Crystal & Space group & Method & Remark & Result & measured \\
\hline
orthorhombic GdMnO3 & - & rVV10 & - & cell parameter a 6.002 Å; cell length b 7.431 Å; c-axis length 5.344 Å & a = 5.318, b = 5.866, c = 7.431 Å (orthorhombic distorted perovskite (Pbnm), single crystal, Pbnm setting, on the paper's own axes) \\
trigonal MnBr2 & P-3m1, #164 & DFT-PBE & - & cell parameter a 3.875 Å; c-axis length 7.242 Å & a = 3.868 Å (CdI2 type) \\
chalcopyrite MgSiP2 & - & HSE06+D3 & - & cell parameter a 5.666 Å; c-axis length 9.989 Å & a = 5.72, c = 10.12 Å (chalcopyrite, 298 K) \\
monoclinic Cu2GeS3 & Cc, #9 & r2SCAN+rVV10 & - & cell parameter a 6.396 Å; cell length b 11.168 Å; c-axis length 6.415 Å; β angle 109.03 ° & a = 5.3 Å (on the paper's own axes) \\
orthorhombic CsErZnSe3 & Cmcm, #63 & revTPSS & - & cell parameter a 4.108 Å; cell length b 16.129 Å; c-axis length 10.806 Å & a = 4.117, b = 15.816, c = 10.857 Å (153 K, diffraction, on the paper's own axes) \\
Cs2HgCl4 & Pnma & MS2 & - & cell parameter a 9.924 Å; cell length b 7.596 Å; c-axis length 13.816 Å & a = 9.814, b = 7.602, c = 13.42 Å (295 K, diffraction, on the paper's own axes) \\
spinel CuV2S4 & - & PBE0 & - & cell parameter a 9.921 Å & a = 9.824 Å (spinel) \\
kamiokite (Fe2Mo3O8) & - & DFT (r2SCAN) & - & cell parameter a 5.776 Å; c-axis length 9.934 Å & a = 5.773, c = 10.054 Å (diffraction) \\
gamma′-Fe4N & - & rVV10 & - & cell parameter a 3.808 Å & a = 3.79 Å (cubic) \\
HgIn2Se4 & I-4 & BEEF-vdW & - & cell parameter a 6.074 Å; c-axis length 11.851 Å & a = 5.764, c = 11.8 Å \\
NiPS3 & C2/m & rVV10 & - & cell parameter a 5.873 Å; cell length b 10.175 Å; c-axis length 6.594 Å; β angle 106.93 ° & a = 5.812 Å (on the paper's own axes) \\
PbCl2-type ThS2 & - & r2SCAN+rVV10 & - & cell parameter a 7.265 Å; cell length b 4.285 Å; c-axis length 8.623 Å & a = 7.267, b = 4.273, c = 8.615 Å (diffraction, on the paper's own axes) \\
Pb4FeSb6S14 & P21/c & vdW-DF-cx & it relaxed far from the starting structure & cell parameter a 3.858 Å; cell length b 18.984 Å; c-axis length 15.524 Å; β angle 90.24 ° & - \\
tetragonal TlInSe2 & - & rev-vdW-DF2 & - & cell parameter a 8.086 Å; c-axis length 6.909 Å & a = 8.064, c = 6.833 Å (diffraction) \\
rock-salt MgS & Fm-3m, #225 & r2SCANh & - & cell parameter a 5.198 Å & a = 5.19 Å (NaCl, 298 K) \\
triclinic Ba6Al4(B6O13)(B6O14)(BO3)2 & P-1, #2 & PBE+D3 & - & cell parameter a 7.048 Å; cell length b 13.924 Å; c-axis length 14.773 Å; unit-cell parameter α 86.55 °; β angle 89.07 °; angle between the a and b axes 83.53 ° & - \\
cubic KB6 & Pm-3m, #221 & DFT (r2SCAN) & - & cell parameter a 4.211 Å & a = 4.233 Å (cubic) \\
B1 HoN & - & optB88-vdW & - & cell parameter a 4.868 Å & a = 4.874 Å (NaCl type) \\
trigonal TiBr2 & P-3m1, #164 & r2SCAN+D4 & - & cell parameter a 3.808 Å; c-axis length 6.361 Å & a = 3.629, c = 6.492 Å (CdI2 type) \\
half-Heusler HfPtSn & - & SCAN & - & cell parameter a 6.297 Å & a = 6.31 Å (diffraction) \\
AlB2-type YSi2 & - & r2SCAN0 & - & cell parameter a 4.022 Å; c-axis length 4.016 Å & a = 3.83, c = 4.14 Å (diffraction) \\
karrooite (MgTi2O5) & Cmcm, #63 & MS2 & - & cell parameter a 3.732 Å; cell length b 9.719 Å; c-axis length 9.997 Å & a = 3.739, b = 9.719, c = 10.016 Å (powder XRD, on the paper's own axes) \\
orthorhombic Co2SiO4 & Pnma, #62 & vdW-DF2 & - & cell parameter a 10.570 Å; cell length b 6.110 Å; c-axis length 4.909 Å & a = 10.3 Å (diffraction, on the paper's own axes) \\
pyrite-type RhSe2 & Pa-3, #205 & revTPSS & - & cell parameter a 6.013 Å & a = 6.002 Å (pyrite) \\
monoclinic Zn2Te3O8 & C2/c, #15 & revPBE & it relaxed far from the starting structure & cell parameter a 14.469 Å; cell length b 5.208 Å; c-axis length 12.804 Å; β angle 100.85 ° & a = 12.681, b = 5.2, c = 11.786 Å (single crystal, single-crystal X-ray diffraction, on the paper's own axes) \\
seligmannite PbCuAsS3 & - & PBE+D3 & - & cell parameter a 7.625 Å; cell length b 7.999 Å; c-axis length 8.636 Å & a = 7.634 Å (X-ray back-reflection, on the paper's own axes) \\
jalpaite Ag3CuS2 & - & revPBE & - & cell parameter a 9.320 Å; c-axis length 11.453 Å & a = 8.673, c = 11.756 Å (jalpaite) \\
cubic KF & Fm-3m, #225 & B3LYP & - & cell parameter a 5.395 Å & a = 5.344 Å (NaCl structure, 298 K) \\
spinel FeV2O4 & - & vdW-DF3-opt2 & - & cell parameter a 8.344 Å & a = 8.452 Å (300 K, X-ray powder diffraction) \\
L21 Ru2MnGe & - & DFT-PBEsol & - & cell parameter a 5.929 Å & a = 5.985 Å (powder) \\
tetragonal WOCl4 & I4, #79 & vdW-DF-cx & - & cell parameter a 8.620 Å; c-axis length 3.890 Å & a = 8.48, c = 3.995 Å (crystal structure determination) \\
fluorite-type AuGa2 & - & vdW-DF2 & - & cell parameter a 6.627 Å & a = 6.076 Å \\